Calculated properties

| formula | symmetry | case | method | remark | result | experimental value |
|---|---|---|---|---|---|---|
| EuSe2 | Immm | - | r²SCAN | - | magnetic moment 2.00 μ_B/atom | EuSe2 (tetragonal, I4/mcm): saturation moment per atom 2.333 μB (single crystal, in a saturating field, 2 K, isothermal magnetisation) |
| Y2Pd5Ag | #139 | neutral Y_Ag center, 32-atom host supercell | MS-PBEl | - | average DOS within approximately ±0.4 eV of the Fermi level 0.265 states/eV per atom | - |
| ScZrBi | P4/nmm | - | HSE | - | theoretical VBM–CBM gap 0.00 eV | - |
| Al5Sb3Se3 | #25 | - | MGGAC | - | theoretical widest DOS gap near the Fermi level EF 1.798 eV; theoretical gap between the highest occupied and lowest unoccupied levels 1.798 eV | - |
| Ni3Ag6InSb | #8 | - | PET-OMat-S (machine-learned potential) | - | θD from the mean sound velocity 208.8 K | - |
| MgCd4HgTe6 | #8 | neutral V_Te center (site 6 of 6), 36-atom supercell, referenced to the pure elements | r²SCAN+D3(BJ)-ATM | doubtful: it includes the strain energy of another functional's geometry | formation energy 2.15 eV | - |
| AgNbSe3 | Cmcm | - | GGA-PBEsol | - | average volume per atom 20.5 Å³ per atom | - |
| Cd3HgS3Se | Cm | (010) surface, 6.3 Å film | GGA-PBEsol | - | theoretical min. direct gap 1.731 eV | - |